Computed values

LiRb2Cl3 in P4/nmm by r²SCAN+rVV10 => minimum optical phonon frequency at q = 0 31 cm⁻¹, highest zone-centre vibrational frequency including the LO shift 491 cm⁻¹, average frequency of the IR-active modes 46 cm⁻¹
cobalt monosilicide (CoSi) in P6/mmm by DFT-r2SCAN => minimum optical phonon frequency at q = 0 -154 cm⁻¹, maximum zone-center phonon frequency without the nonanalytic correction 454 cm⁻¹; vs expt.: CoSi (B20 cubic, P213): highest zone-centre phonon 423.4 cm⁻¹ (single crystal, 40 K, inelastic neutron scattering)
AlNaSiO4 in Pc by r²SCAN+rVV10 => minimum optical phonon frequency at q = 0 109 cm⁻¹, highest zone-centre vibrational frequency including the LO shift 1106 cm⁻¹
MoInO4 in C2/m by r²SCAN+rVV10 => minimum optical phonon frequency at q = 0 46 cm⁻¹, highest zone-centre vibrational frequency including the LO shift 858 cm⁻¹, average frequency of the IR-active modes 53 cm⁻¹
InBr in Cmcm by r²SCAN+rVV10 => minimum optical phonon frequency at q = 0 22 cm⁻¹, highest zone-centre vibrational frequency including the LO shift 141 cm⁻¹
SrCaIBr3 in P21/c by r²SCAN+rVV10 => minimum optical phonon frequency at q = 0 33 cm⁻¹, highest zone-centre vibrational frequency including the LO shift 225 cm⁻¹, average frequency of the IR-active modes 86 cm⁻¹
ZrRb2As2 in Ibam by r²SCAN+rVV10 => minimum optical phonon frequency at q = 0 45 cm⁻¹, highest zone-centre vibrational frequency including the LO shift 295 cm⁻¹
Rb3BAs2 in C2/c by r²SCAN+rVV10 => minimum optical phonon frequency at q = 0 45 cm⁻¹, highest zone-centre vibrational frequency including the LO shift 1025 cm⁻¹
ordered Tc3SnSb1.5As4.5 in C2 by r²SCAN+rVV10 => minimum optical phonon frequency at q = 0 80 cm⁻¹, highest zone-centre vibrational frequency including the LO shift 312 cm⁻¹
lithium tetrafluoroaluminate (LiAlF4) in I-4 by r²SCAN+rVV10 => minimum optical phonon frequency at q = 0 37 cm⁻¹, highest zone-centre vibrational frequency including the LO shift 850 cm⁻¹
AgNa2Sb in Cmcm by r²SCAN+rVV10 => minimum optical phonon frequency at q = 0 50 cm⁻¹, highest zone-centre vibrational frequency including the LO shift 218 cm⁻¹, average frequency of the IR-active modes 116 cm⁻¹
sodium hexafluoroaluminate (Na3AlF6) in Fm-3m by r²SCAN+rVV10 => minimum optical phonon frequency at q = 0 -135 cm⁻¹, highest zone-centre vibrational frequency including the LO shift 724 cm⁻¹